Calculated properties

r2SCAN predicts that SrCu2 in C2/m has a product of resistivity and electron mean free path along the least favourable axis of 26.9 ×10⁻¹⁶ Ω m². r2SCAN gives tetragonal CrNi₃Pt₁₂ in P4/mmm a mean net atomic charge of Cr from Bader analysis of 1.20 e, a mean net atomic charge of Ni from Bader analysis of 0.55 e and a mean net atomic charge of Pt from Bader analysis of -0.24 e. r2SCAN predicts that tetragonal Ba₂RhH₅ in I4mm has a 5p-projected electron count per Ba site in the occupied bands of 6.0, a normalized first moment of the occupied Ba 5p projected density of states about the VBM of -13.87 eV, a 4d-projected electron count per Rh site in the occupied bands of 8.5, a normalized first moment of the occupied Rh 4d projected density of states about the VBM of -2.77 eV, a 1s-projected electron count per H site in the occupied bands of 1.4 and a normalized first moment of the occupied H 1s projected density of states about the VBM of -4.42 eV. r2SCAN gives tetragonal V₄MoSb₄ in I4/m a volume per atom of 19.6 Å^3/atom. r2SCAN predicts that orthorhombic AgPdPt₂O₆ in Cmmm has a K0 of 207 GPa. r2SCAN predicts that B20 MnSi in P213 has a K0 of 189 GPa. Measurements on it find a bulk modulus of 167 GPa (X-ray diffraction in a diamond anvil cell). r2SCAN gives tetragonal Rh₂IrZn in P4/mmm a plasma frequency of 6.20 eV, a Fermi velocity vF (rms) of 4.86 ×10⁵ m/s, a product of resistivity and mean free path of 7.14 ×10⁻¹⁶ Ω m², a lowest plasma frequency ωp of 5.22 eV, a ħω_p (max) of 6.64 eV and a resistivity scaling figure of merit ρλ for the best axis of 6.34 ×10⁻¹⁶ Ω m². r2SCAN+U predicts that orthorhombic Ba₄FeTa₁₀O₃₀ in Imm2 has a shortest Ta–O distance of 1.91 Å, a shortest Fe–O distance of 2.20 Å and a shortest Ba–O distance of 2.68 Å.